First-principles data

crystal  symmetry  system  theory  remark  result  lab value
NbNCl  Pmn21  -  r2SCAN  -  E_form -1.20 eV atom⁻¹  -
Nb3AlC2  P63/mmc  -1.5% uniaxial deformation along [0001], cell otherwise fixed  PBEsol  -  theoretical band gap 0.00 eV  -
SnSi9  I-4m2  -  HSE06  -  theoretical direct gap E_g,dir 0.827 eV  -
α-NaOH  Cmcm  -1.5% strain applied along the [100] axis  PBE  -  lattice parameter along the a axis 3.385 Å; b lattice parameter 11.65 Å; unit-cell parameter c 3.434 Å; D_calc 1.961 g/cm3; mean nearest-neighbour (NN) spacing 1.427 Å; shortest Na nearest-neighbour distance 2.341 Å  NaOH (alpha, orthorhombic, Cmcm): a = 3.404 Å (300 K, Cmcm setting, synchrotron powder X-ray diffraction, on the paper's own axes); unstrained NaOH (Cmcm): density = 2.03 g/cm³
Cd2SSe  Pmc21  -  PBEsol  -  E_form -0.59 eV atom⁻¹  -
SrCaFeTaO6  F-43m  -  PBEsol  -  E_form -2.63 eV atom⁻¹  -
TaW2Mo2  I4/mmm  -  PBE  -  theoretical band gap 0.00 eV  -
ZrVN2  P-3m1  -3% biaxial strain parallel to (0001)  SevenNet-l3i5 (machine-learned potential)  without LO-TO splitting  ω_max(Γ) 580 cm⁻¹  -